Simulation summary

formula; space group; case; theory; remark; result; experiment
barium hafnium aluminum arsenide (Ba₃Hf₃Al₂As₂); P-4m2, tetragonal; -; r2SCAN+rVV10; doubtful: it includes the strain energy of another functional's geometry; E_f 0.0 eV per atom; -
barium calcium cadmium antimonide (BaCaCd₄Sb₄); P2/m, monoclinic; +3% uniaxial strain along [010]; r²SCAN; doubtful: so small a gap may close between the k-points; computed band-gap energy 0.1 eV; -
Hg₂SeTe; R-3m, rhombohedral; -; GGA-PBEsol; -; E_f -0.1 eV per atom; -
Ni-Al compound NiAl₉; P-6m2, hexagonal; -; MACE-MPA-0 (machine-learned potential); -; "G_VRH 19.34 GPa; isotropic Young's modulus in the Voigt–Reuss–Hill (VRH) scheme 53.77 GPa; elastic stiffness constant C11 121.1 GPa; elastic stiffness constant C12 70.19 GPa; elastic stiffness constant C13 57.25 GPa; elastic stiffness constant C33 121.8 GPa"; -
lithium chromium indium fluoride (LiCr₂InF₈); I422, tetragonal; spins ferromagnetic; GGA-PBE; -; "lattice parameter along the a axis 5.294 angstrom; c lattice constant 10.41 angstrom; crystal density 4.299 g/cm^3; ⟨dNN⟩ 2.032 angstrom"; -
niobium selenide (NbSe₂); -; free-standing 2D crystal, +0.5% uniaxial strain in its plane, at right angles to a shortest lattice vector; GGA-PBE; -; lowest zone-center optical phonon frequency (negative if imaginary) 124.1 cm⁻¹; -
iron carbide (Fe₃C); Pnma, orthorhombic; +0.75% biaxial strain in the (100) plane; MACE-MPA-0 (machine-learned potential); -; average volume per atom 10 Å^3/atom; unstrained Fe3C (Pnma): volume = 9.66 Å³/atom (60 K, diffraction)
GeSi₂N₄; Pm, monoclinic; at 5 GPa; GGA-PBE; -; "longest Si–X distance (X = first-shell neighbor) 1.771 angstrom; volumetric strain -2.230 %"; -
B2 AlRu; -; -; r²SCAN; without LO-TO splitting; highest optical phonon frequency at Γ 325 cm⁻¹; -
Na₄MgTe₂Cl₂; I4/mmm, tetragonal; -2.25% uniaxial strain along [110], other dimensions held; HSE; doubtful: the step to a band edge, which was taken from another method's bands, may not hold here; computed band-gap energy 1.4 eV; -
Sn2Si3C5; R3m; -; GGA-PBEsol; -; E_f 0.5 eV per atom; -
indium aluminum sulfide (InAlS₃); P6₃/mmc, hexagonal; -0.5% uniaxial strain along [11-20]; GGA-PBEsol; -; "strain energy Es 0.108 meV atom⁻¹; uniaxial stress (tension positive) -0.314 GPa"; -
Ba₄OBr₆; P6₃mc, hexagonal; -2.25% uniaxial strain along [0001]; GGA-PBE; -; "strain energy Es 1.515 meV atom⁻¹; uniaxial stress (tension positive) -0.592 GPa"; -
GeSi4C5; P3m1; on the lattice of HfSi4C5; GGA-PBEsol; -; "⟨dNN⟩ 1.935 angstrom; average distance from the Ge site to its 4 nearest neighbors 1.987 angstrom"; -
wurtzite ZnO; P6₃mc, hexagonal; -; HSE06@PBE; -; computed minimum direct band gap 2.457 eV; band gap = 3.2 eV (bulk)
manganese zirconium tungsten oxide (Mn₂ZrWO₈); Amm2, orthorhombic; -; PET-OMat-S (machine-learned potential); -; average volume per atom 14 Å^3/atom; -
lead hafnium oxide (PbHfO₃); Pnma, orthorhombic; -; GGA-PBEsol; -; computed band-gap energy 2.6 eV; PbHfO3 (perovskite, Pbam): band gap = 3.4 eV (optical measurement)
MoGePt; I4mm, tetragonal; -; optB86b-vdW; -; average volume per atom 16 Å^3/atom; -
tantalum tungsten carbide (Ta₅W₂C₇); R-3m, rhombohedral; -; PET-OMat-S (machine-learned potential); -; E_f -0.4 eV per atom; -
scandium indium aluminum nitride (ScIn₃Al₂N₆); P3m1, trigonal; -; PET-OMAD-S (machine-learned potential); -; E_f -0.7 eV per atom; -
B₂NP; P3m1, trigonal; -; PET-OMat-S (machine-learned potential); -; "G_VRH 179.6 GPa; isotropic Young's modulus in the Voigt–Reuss–Hill (VRH) scheme 419.3 GPa; elastic stiffness constant C11 426.5 GPa; elastic stiffness constant C12 76.82 GPa; elastic stiffness constant C13 75.83 GPa; elastic stiffness constant C33 602.1 GPa"; -
hafnium niobium carbide (HfNbC₂); P4/mmm, tetragonal; -; GGA-PBEsol; -; "elastic stiffness constant C13 110.1 GPa; elastic stiffness constant C33 653.9 GPa; elastic stiffness constant C44 181.1 GPa; Poisson's ratio from the Hill-averaged bulk and shear moduli 0.205; isotropic aggregate VP 7.333 km/s; S-wave velocity of the polycrystalline material 4.466 km/s"; -
InAlP2; P-4m2; -; B3PW91; -; computed band-gap energy 2.8 eV; Al0.5In0.5P (alloy, F-43m): smallest direct gap = 2.61 eV (film, 6e+17 carriers per cm³, p-type cladding layer in laser structure, photoreflectance)
calcium lanthanum germanide (Ca₃LaGe₈); P-4m2, tetragonal; -; PBE+D3; -; electronic density of states near the Fermi level (within about 0.4 eV) 0.330 states/eV per atom; -